With r2SCAN, we obtain for TiSi₄C₄Sn in #8 (remark: doubtful: the average over energy may be far from the value at the Fermi level itself, and can even change the other way) a mean density of states in a window of roughly ±0.2 eV centred on E_F of 0.156 states/eV per atom. Calculations on a two-dimensional structure of LaI₃ with PBEsol yield an EA of 3.84 eV. Calculations on TaZr3SnO10 in R3m with MACE-MPA-0 (machine-learned potential) yield an E_form of -2.96 eV atom⁻¹. Calculations on WPt₂Ni₂ in #12 with PBEsol yield a mean density of states in a window of roughly ±0.2 eV centred on E_F of 0.771 states/eV per atom. Calculations on Cs₂InCrCl₆ in #225 with r²SCAN+rVV10 (remark: not the ground state) yield a largest single-site spin moment (m_max) of 2.986 μB. When LuMn2Ge2 (I4/mmm) is measured, the ordered moment is 2.32 μB (polycrystal, for Mn, 2 K, neutron powder diffraction). With vdW-DF2, we obtain for LuMn2Ge2 in I4/mmm a mean density of states in a window of roughly ±0.2 eV centred on E_F of 0.693 states/eV per atom, a spin polarization around the Fermi energy of -17.22 % and a largest single-site spin moment (m_max) of 2.497 μB. With rev-vdW-DF2, we obtain for β-KrF₂ in #136 (remark: doubtful) a CBM effective mass of 1.16 m_0. With HSEsol, we obtain for Ba₂Mg₄PdPt in #6 a calculated VBM–CBM gap of 0.00 eV. Calculations on In5N3P2 in R3m with BEEF-vdW (remark: doubtful: it includes the strain energy of another functional's geometry) yield an E_form of 0.15 eV atom⁻¹. Calculations on ZrPdHg₂ in #123 with PBEsol yield a mean atomic volume of 19.3 A^3/atom. With MACE-MPA-0 (machine-learned potential), we obtain for SrRh₂SiGe in #107 an E_form of -0.86 eV atom⁻¹. Calculations on monoclinic SrAl₂O₄ with PBEsol yield a CBM effective mass of 0.41 m_0.